Calculated properties

Formula & Symmetry & System & observed & Method & Remark & Result \\
\hline
In3Ga3S3Te2Se & P31m & - & - & SevenNet-0+D3(BJ) (machine-learned potential) & without LO-TO splitting & top zone-centre optical mode 263 cm⁻¹ \\
Cd₃SeS₂ & Cmc2₁ & - & - & Stillinger-Weber (force field) & - & CdS–CdSe mixing energy (P63mc endmembers as reference) 2.504 meV per atom \\
ZnAu₂Ni & P4/mmm & - & - & WC & - & DOS within ~0.2 eV of EF 0.278 states/eV per atom; average vF 5.222 10⁵ m/s \\
Al₂Cr₇ & P3̄m1 & - & - & DFT (LDA) & - & DOS within ~0.2 eV of EF 0.800 states/eV per atom \\
CaSrBaTeO₆ & Cm & - & - & SevenNet-0 (machine-learned potential) & - & volume 15 Å³/atom \\
In₄ZnMgO₈ & F4̄3m & - & - & DFT-r2SCAN & without LO-TO splitting & top zone-centre optical mode 596 cm⁻¹ \\
GaInSc₂N₄ & Cmmm & - & - & M06 & - & theoretical direct band gap 2.204 eV \\
Ga₃Rh₂RuSc₃ & P6̄2m & - & - & PBEsol+DMFT & - & maximum long-time d-shell magnetic moment in the paramagnetic phase 0.070 Bohr magnetons; largest instantaneous d-shell magnetic moment 1.463 Bohr magnetons; quasiparticle mass enhancement 1.041 \\
NbTi₃N₂ & Imm2 & - & - & DFT-HSE06 & doubtful: it includes the strain energy of another functional's geometry & E_f -1.3 eV/atom \\
Pt₄Ru₂Sc₃Zr₃ & I4/mmm & - & - & DFT-PBEsol & - & E_f -0.9 eV/atom \\
TiNa₂Cs₂Te₄ & C222 & - & - & DFT (LDA) & - & directionally averaged hole effective mass (harmonic mean) 0.705 mₑ \\
Zn₄SSe₂Te & Pmm2 & - & - & PET-OMAD-S (machine-learned potential) & - & volume 23 Å³/atom \\
InZnLaCa & Imm2 & - & - & HSE12s & - & DOS within ~0.4 eV of EF 0.426 states/eV per atom \\
MgBa₂S₂Br₂ & I4/mmm & - & - & DFT-PBEsol & - & theoretical direct band gap 2.790 eV \\
PbAlMn & I4mm & - & - & WC & - & DOS within ~0.2 eV of EF 0.683 states/eV per atom; average vF 4.299 10⁵ m/s; degree of spin polarisation around EF -38.66 %; largest local magnetic moment (spin contribution) 2.947 Bohr magnetons \\
GaCr₂B & P6₃/mmc & - & - & PET-OMat-S (machine-learned potential) & - & bulk modulus K 156 GPa \\
AgCdTa & P4/nmm & - & - & DFT-PBEsol & without LO-TO splitting & top zone-centre optical mode 167 cm⁻¹ \\
rocksalt InN & - & +1% strain along [111], no Poisson relaxation & unstrained InN (P63mc): band gap 0.67 eV & HISS & - & theoretical Eg 1.9 eV \\
wurtzite InAs & P63mc & -4.5% biaxial strain in the (0001) plane, other dimensions held & InAs (wurtzite, P63mc): band gap 0.44 eV (nanostructure, 300 K, polarized photocurrent spectroscopy) & DFT-HSE06 & - & theoretical Eg 0.7 eV \\
Hf₂BiNaO₆ & R3 & - & - & DFT (LDA) & - & theoretical direct band gap 3.271 eV \\
Pt₄NbTa₇ & I4mm & - & - & DFT-PBEsol & - & volume 17 Å³/atom \\
3R beta-CuCNS & R3m & -1% uniaxial strain along [11-20] & - & DFT-PBEsol & - & static k value 6 \\
SnAlNaTe₃Se & P1 & - & - & DFT-r2SCAN & - & static k value 9 \\
NiBaPF & P4/nmm & (001) biaxial strain, ε = -0.8% & - & HISS & - & DOS within ~0.2 eV of EF 0.276 states/eV per atom \\